Simulation summary

PBEsol+D3 gives lithium calcium nitride (Li4CaN2) [#141] an average electron effective mass of 0.30 m_e. hybrid DFT (HSE06) predicts that Sr2Ge4Te5S [#12] (remark: without LO-TO splitting) has an ω_max(Γ) of 281 cm-1. DFT (PBEsol) gives CaBiSbTiO6 [#146] a volume of 14 Å3/atom. MACE-MPA-0 (machine-learned potential) gives intermetallic Hf2Ti2Ru [#166] (with the lattice vectors of Ti2Nb2Ru) (remark: without LO-TO splitting) an ω_max(Γ) of 242 cm-1. DFT (r2SCAN) predicts that GaNaFr2Cl5F [#107] (strained +3.6% in shear between [110] and [001]) has a total energy per atom referenced to zero strain of 1.894 meV per atom and a shear stress of 0.638 GPa. DFT (r2SCAN) predicts that intermetallic CdRhNiHg [#216] (with the lattice vectors of CdRhNiIn) has a minimum optical phonon frequency ω_min at the Γ point (imaginary modes negative) of 131.4 cm-1. AM05 gives D019 Ir3Mo a volume of 14 Å3/atom. In experiments on it, the volume is 14.29 Å³/atom (diffraction). hybrid DFT (HSE06) predicts that LiSr2AgAs2 [P-6m2] has a theoretical bandgap energy of 1.0 eV. DFT (PBEsol) gives ordered Ga0.5Al0.5N [#166] (P = 16 GPa) a volume of 8 Å3/atom. DFT (r2SCAN) predicts that PtCu2In [P4/mmm] has a density of 12.40 g/cc, an average nearest-neighbor distance of 2.733 Å, an a of 3.919 Å, a cell parameter along the c axis of 3.810 Å and an average Pt-site bond length (12 nearest neighbors) of 2.746 Å. MGGAC predicts that Sc4S4TeSe [#12] has an average electron effective mass of 0.78 m_e. rev-vdW-DF2 gives Bi2CaSrBa2Br2 [#160] a bulk modulus K of 26 GPa. DFT (PBEsol) gives intermetallic TaAu [#59] (remark: without LO-TO splitting) an ω_max(Γ) of 174 cm-1. SevenNet-l3i5 (machine-learned potential) predicts that ScBa2O3F [#129] has a VRH shear modulus G of 39.71 GPa, a polycrystalline Young's modulus (Hill) of 101.7 GPa, a C11 of 140.0 GPa, a C12 of 54.92 GPa, a C13 of 49.53 GPa and a C33 of 111.8 GPa. r²SCAN+D3(BJ) predicts that magnesium zinc lead bromide (MgZnPb2Br8) [#12] (uniaxially strained by -3% along [010]) has an a of 12.63 Å, a lattice parameter b of 7.745 Å, a cell parameter along the c axis of 9.440 Å, a density of 5.262 g/cc, an average nearest-neighbor distance of 2.720 Å and a distance from magnesium to the closest atom in its first coordination shell of 2.689 Å. DFT (PBEsol) predicts that InGa2N2As [P3m1] has a minimum optical phonon frequency ω_min at the Γ point (imaginary modes negative) of 56.64 cm-1. DFT (r2SCAN) predicts that SnGe3Si6 [R3m] (+1.2% biaxial strain in the (0001) plane) has a total energy per atom referenced to zero strain of 3.765 meV per atom and a mean in-plane stress σ∥ (positive = tensile) of 2.214 GPa. HISS gives RuMgO4F [#12] (remark: doubtful) a theoretical bandgap energy of 2.1 eV. PET-OMAD-S (machine-learned potential) predicts that In2SnS [I-42d] has a C44 of 20.52 GPa, a νH of 0.349, a speed of sound (longitudinal, polycrystalline) of 3.445 km s⁻¹, an aggregate shear-wave velocity VS of 1.658 km s⁻¹ and a Debye characteristic temperature from elastic data of 177.6 K. DFT (PBEsol) predicts that Ba2O8IBr3 [#5] has a directional harmonic mean hole mass ⟨1/mh*⟩⁻¹ of 1.546 m_e and a maximum zone-centre phonon frequency ω_max of the modelled cell of 735.9 cm-1. PBEsol+DMFT gives vanadium tungsten nitride (VWN2) [#25] a max. long-lived d moment (PM state) of 0.163 Bohr magnetons, a maximum short-time (τ = 0) d-shell moment of 1.705 Bohr magnetons and a mass enhancement m*/m of 1.175. ωB97X predicts that baddeleyite-type NbNO [#14] has a theoretical bandgap energy of 7.8 eV. As measured, NbNO (P21/c) has a band gap of 2.1 eV (film). hybrid DFT (HSE06) predicts that scandium copper manganese germanide (ScCuMnGe2) [#119] (remark: doubtful) has a minimum optical phonon frequency ω_min at the Γ point (imaginary modes negative) of 94.29 cm-1. SevenNet-0 (machine-learned potential) predicts that intermetallic Nb2IrPd [#123] has a VRH shear modulus G of 46.15 GPa, a polycrystalline Young's modulus (Hill) of 128.9 GPa, a C11 of 242.0 GPa, a C12 of 166.2 GPa, a C13 of 195.1 GPa and a C33 of 312.7 GPa. SevenNet-0 (machine-learned potential) gives intermetallic Zr2Mo3Al [#166] a VRH shear modulus G of 35.87 GPa, a polycrystalline Young's modulus (Hill) of 100.4 GPa, a C11 of 227.2 GPa, a C12 of 168.7 GPa, a C13 of 120.6 GPa and a C33 of 224.5 GPa. hybrid DFT (HSE06) gives SrPdRhGe2 [I-4m2] a near-Fermi-level density of states (DOS, window half-width ≈ 0.2 eV) of 0.479 states/eV per atom, a C11 of 142.5 GPa, a C12 of 37.02 GPa, a C13 of 65.75 GPa, a C33 of 112.1 GPa and a C44 of 53.39 GPa. DD-r²SCANH gives lithium hafnium chloride (Li2HfCl6) [#148] (under uniaxial strain of -3% in the [11-20] direction, other dimensions fixed) a theoretical lowest direct band-gap energy E_dir of 7.443 eV. DFT (r2SCAN) predicts that europium lanthanum palladium antimonide (EuLaPd2Sb2) [#164] has a volume of 26 Å3/atom. DFT (PBEsol) predicts that VIrNi [P63/mmc] has a C33 of 588.3 GPa, a C44 of 85.77 GPa, a νH of 0.317, a speed of sound (longitudinal, polycrystalline) of 5.749 km s⁻¹, an aggregate shear-wave velocity VS of 2.974 km s⁻¹ and a Debye characteristic temperature from elastic data of 428.6 K. DD-PBE0 gives magnesium hafnium nitride (MgHfN2) [#166] (uniaxially strained by -1.5% along [0001]) a theoretical lowest direct band-gap energy E_dir of 3.248 eV. rev-vdW-DF2 predicts that AlGaSeS [#156] has a minimum optical phonon frequency ω_min at the Γ point (imaginary modes negative) of 71.58 cm-1. DFT (PBEsol) predicts that calcium cadmium tungsten oxide (Ca2CdWO6) [#146] has an average electron effective mass of 1.13 m_e.